Task: estimate the DFT-PBE result for Zr3GeO8 (Pmmm).
Answer: cell volume per atom 12.4 A^3/atom
When Zr3GeO8 (I-42m) is measured, the volume is 10.91 Å³/atom (diffraction).

Q: What does DFT (LDA) give for Ga₃AsSb₂ (P3m1)?
A: The D(EF) is 0.026 states/eV per atom.

Task: estimate the DFT-PBEsol result for AlN (P6₃/mmc) (remark: doubtful: it includes the strain energy of another functional's geometry).
Answer: relative energy vs. the wurtzite polymorph 267.9 meV atom⁻¹

Q: What does DFT-PBE give for Ga5P2As2Sb (R3m) (-0.8% biaxial strain in the (10-10) plane)?
A: The cell length a is 4.071 Å, the c-axis length is 49.46 Å, the mass density is 4.819 g/cm3, the nearest-neighbor distance averaged over all atoms is 2.436 Å, the d_min(Sb–first shell) is 2.568 Å and the maximum distance from Sb to its first-shell neighbors is 2.667 Å.

Q: What does DFT-PBEsol give for V2H (C2/m) (+2% biaxial strain in the (001) plane)?
A: The electronic density of states near the Fermi level (within about 0.2 eV) is 0.680 states/eV per atom, the mean carrier speed at the Fermi energy is 3.533 10⁵ m/s, the strain-induced change in total energy is 6.586 meV atom⁻¹ and the average in-plane stress (σxx + σyy)/2 (tensile > 0) is 5.765 GPa.

Q: What does DFT-PBEsol give for Cs2AuCuO2 (C2/m)?
A: The cell volume per atom is 27.4 A^3/atom.

Q: What does DFT-PBEsol give for GaY₂N₃ (P3m1) (remark: without LO-TO splitting)?
A: The highest-frequency Γ mode without LO–TO splitting is 651 cm⁻¹.

Task: estimate the DFT-PBEsol result for a two-dimensional structure of MoSeTe (+2.4% in-plane biaxial strain) (remark: doubtful).
Answer: electron affinity (EA) 4.44 eV

Q: What does SevenNet-0 (machine-learned potential) give for GeSc₂Se₂Te₂ (I-4m2)?
A: The formation energy from the elements is -0.96 eV/atom.

Task: estimate the DFT (LDA) result for a two-dimensional structure of InSbSe₂Te (in the unit cell of BiSbSe₂Te).
Answer: calculated minimum vertical band gap 1.124 eV

Task: estimate the PBE+D3 result for ordered Mg₀.₅Zn₀.₅O (Cmmm) (+0.8% (001) biaxial strain).
Answer: calculated bandgap 2.05 eV
Experimentally, Mg0.5Zn0.5O (alloy, P63mc) has a band gap of 4.5 eV (film).

Q: What does PBE+D4 give for KZnP (P6₃/mmc) (under biaxial strain of +2% in the (0001) plane, other dimensions fixed)?
A: The strain-induced change in total energy is 8.648 meV atom⁻¹ and the average in-plane stress (σxx + σyy)/2 (tensile > 0) is 2.704 GPa.

Task: estimate the LAK result for Hf2ZrNbO8 (Cmmm) (remark: doubtful: it includes the strain energy of another functional's geometry).
Answer: formation energy from the elements -3.58 eV/atom

Q: What does WC give for pyrite-type CdS2 (Pa-3)?
A: The cell volume per atom is 20.6 A^3/atom.

Task: estimate the DFT-PBEsol result for ordered CdS₀.₅Te₀.₂₅Se₀.₂₅ (P1).
Answer: formation energy from the elements -0.52 eV/atom

Task: estimate the DFT-PBE result for VSeTe (P-3m1) (remark: doubtful: it includes the strain energy of another functional's geometry).
Answer: formation energy from the elements -0.48 eV/atom

Q: What does DFT-PBE give for Li3AgC2O6 (C2/m) (at 12 GPa) (remark: doubtful)?
A: The average electron effective mass is 1.05 m_e.

Q: What does DFT-HSE06 give for SnSi₅ (Amm2) (in the unit cell of GeSi₅)?
A: The calculated bandgap is 0.00 eV.

Q: What does PET-OMat-S (machine-learned potential) give for SnGe2Si7 (R3m)?
A: The cell volume per atom is 22.4 A^3/atom.

Q: What does SevenNet-0+D3(BJ) (machine-learned potential) give for SrAl₂TiO₆ (R32)?
A: The formation energy from the elements is -2.94 eV/atom.

Q: What does DFT-PBEsol give for rhombohedral Ni₃Se₂ (R32) (-1.5% (0001) biaxial strain) (remark: without LO-TO splitting)?
A: The highest-frequency Γ mode without LO–TO splitting is 301 cm⁻¹.

Q: What does MEAM (force field) give for delta-TiN (under uniaxial strain of -0.8% in the [111] direction)?
A: The strain-induced change in total energy is 0.728 meV atom⁻¹ and the tension-positive uniaxial stress is -3.036 GPa.

Task: estimate the LAK result for ordered In₀.₅Ga₀.₅P (P4/mmm) (remark: doubtful).
Answer: mean carrier speed at the Fermi energy 9.947 10⁵ m/s

Q: What does DFT-PBEsol give for Cd₃Be₃S₅Se (P3m1)?
A: The average electron effective mass is 0.23 m_e.